europium cobalt germanide (EuCo9Ge4) (space group I4/mcm, #140); PBE+U; volume 13.3 Å³ per atom
RuMn3S8 (space group R-3); PBE; volume 14.5 Å³ per atom
Au2Se3 (gold(III) selenide) (space group Fdd2, #43); MACE-MPA-0 (machine-learned potential); volume 25.9 Å³ per atom
WSSe (space group P-6m2, #187), under 3 GPa pressure; PBE+D3(BJ); volume 17.8 Å³ per atom
Ge7Sn (space group P3m1), +3% biaxial strain in the (0001) plane; SevenNet-l3i5 (machine-learned potential); volume 26.0 Å³ per atom
wurtzite zinc sulfide (space group P63mc, #186), (0001) in-plane biaxial strain of -1.5%; SCAN; volume 18.9 Å³ per atom; vs expt.: unstrained ZnS (P63mc): volume = 19.81 Å³/atom (diffraction)
ordered ZnSe0.5Te0.5 (space group P3m1, #156), under 8 GPa pressure; Stillinger-Weber (force field); volume 23.6 Å³ per atom
silver tantalum niobium oxide (Ag2TaNbO6) (space group R-3, #148); PBEsol; volume 11.9 Å³ per atom